Simulation summary

We ran GW (G0W0@PBE) on hexagonal LiO in P63/mmc (-1.5% biaxial strain in the (0001) plane) and found that its calculated minimum vertical band gap is 5.282 eV. Experiment gives unstrained LiO (P63/mmc) an optical gap of 3.0 eV (powder, 295 K, UV/Vis diffuse reflectance).

When Fe2PdNi in P3m1, #156 (10 GPa) is calculated with PET-OMat-S (machine-learned potential), the mean atomic volume is 11.3 Å3/atom.

When ZrGeSi2O8 in C2 is calculated with PW91, the mean atomic volume is 16.0 Å3/atom.

When selenium in C2/m, #12 (1.5 GPa) is calculated with DFT-LDA, the mean atomic volume is 22.0 Å3/atom. When Se (P21/c) at ambient pressure is measured, the volume is 28.47 Å³/atom (173 K, diffraction).

When ordered Mg0.25Zn0.75O in Cm, #8 (+1.5% (001) biaxial strain) is calculated with PBE0@PBE, the calculated band-gap energy is 3.64 eV. Experiment gives Mg0.25Zn0.75O (alloy, P63mc) a band gap of 3.83 eV (film, optical absorption).

When Ba3Sc2O6 in I4/mmm, #139 is calculated with DFT (PBEsol), the theoretical density is 5.503 g/cm^3, the mean NN distance is 2.198 Å, the unit-cell parameter a is 4.122 Å, the c lattice constant is 21.23 Å and the Sc-site bond length averaged over the 5 nearest neighbours is 2.064 Å.

We ran PBE+D3(BJ) on CuO in P42/mmc and found that its electronic density of states near the Fermi level (within about 0.2 eV) is 0.564 states/eV per atom, its mean Fermi speed is 2.920 10⁵ m/s, its arithmetic mean of the Voigt and Reuss shear moduli is 21.63 GPa, its Hill-averaged Young's modulus is 61.97 GPa, its elastic stiffness coefficient c11 is 211.3 GPa and its elastic stiffness coefficient c12 is 79.31 GPa. Measurements on CuO (C2/c) find a shear modulus of 47 GPa (polycrystal, measured elastic data extrapolated to full density) and a Young's modulus of 125 GPa (polycrystal, measured elastic data extrapolated to full density).

We ran PET-OMAD-S (machine-learned potential) on w-boron nitride in P63mc, #186 (-1.2% (0001) biaxial strain) and found that its strain energy is 5.636 meV atom⁻¹ and its avg. in-plane stress (+ = tension) is -13.08 GPa.

We ran PET-MAD-S 1.6 (machine-learned potential) on Cd4BeTe5 in R3m, #160 and found that its arithmetic mean of the Voigt and Reuss shear moduli is 13.80 GPa, its Hill-averaged Young's modulus is 37.15 GPa, its elastic stiffness coefficient c11 is 58.79 GPa, its elastic stiffness coefficient c12 is 29.48 GPa, its elastic stiffness coefficient c13 is 27.81 GPa and its elastic stiffness coefficient c33 is 76.78 GPa.

When silica in P3221, #154 (9 GPa) is calculated with non-SCC DFTB (tight binding), the mean atomic volume is 10.3 Å3/atom. When SiO2 (P3121) at ambient pressure is measured, the volume is 12.62 Å³/atom (diffraction).

When WZrSe4 in P3m1, #156 is calculated with vdW-DF-cx, the electronic density of states near the Fermi level (within about 0.2 eV) is 0.343 states/eV per atom.

We ran DFT-LDA on GeNb3C3Sn in P3m1 and found that its calculated band-gap energy is 0.00 eV.

We ran PBEsol+SOC on Zr2CN in P4/mmm, #123 (+3% (100) biaxial strain) and found that its calculated band-gap energy is 0.00 eV.

When LaZnPO in P4/nmm (+0.5% biaxial strain in the (100) plane) is calculated with DFT (r2SCAN), the direction-averaged hole mass mh (harmonic mean) is 0.439 m_0, the strain energy is 0.445 meV atom⁻¹ and the avg. in-plane stress (+ = tension) is 0.845 GPa.

When HfWO5 in Pm, #6 is calculated with AM05, the direction-averaged hole mass mh (harmonic mean) is 2.010 m_0.

When kesterite Cu2ZnGeTe4 (+0.8% (001) biaxial strain) is calculated with DFT (PBEsol), the mean atomic volume is 26.7 Å3/atom.

We ran DFT (PBE) on ZrNbCN in P4mm, #99 (+1.5% [001] uniaxial strain) and found that its unit-cell parameter a is 3.212 Å, its c lattice constant is 18.45 Å, its theoretical density is 7.332 g/cm^3, its mean NN distance is 2.260 Å, its distance from niobium to the closest atom in its first coordination shell is 2.223 Å and its longest Nb bond length in the first coordination shell is 2.392 Å.

When cadmium tetraphosphide in P21/c, #14 is calculated with DFT (PBEsol), the mean atomic volume is 20.1 Å3/atom. In the lab, CdP4 (P21/c) shows a volume of 20.67 Å³/atom (diffraction).

When ScPb2NbO6 in Pmm2, #25 is calculated with DFT (PBE), the longest Nb bond length in the first coordination shell is 2.038 Å.

We ran DFT (PBE) on Mg5ZnTe6 in P31m, #157 and found that its calculated band-gap energy is 2.31 eV.

When a sheet of lead sulfide is calculated with DFT (r2SCAN), the direction-averaged hole mass mh (harmonic mean) is 0.193 m_0.

When PtPd2NiSi4 in Pm, #6 ((001) biaxial strain, ε∥ = +1.5%, ε⊥ = 0) is calculated with DFT (PBE), the mean NN distance is 2.409 Å, the distance from nickel to the closest atom in its first coordination shell is 2.376 Å and the longest Ni bond length in the first coordination shell is 2.537 Å.

When Li2NbPO6 in R3, #146 is calculated with DFT (PBEsol), the lowest ω_opt(Γ) (< 0 if imaginary) is 192.8 cm^-1.

We ran DFT (PBEsol) on ordered GaP0.5As0.5 in P3m1, #156 (3 GPa) and found that its lowest ω_opt(Γ) (< 0 if imaginary) is 58.31 cm^-1.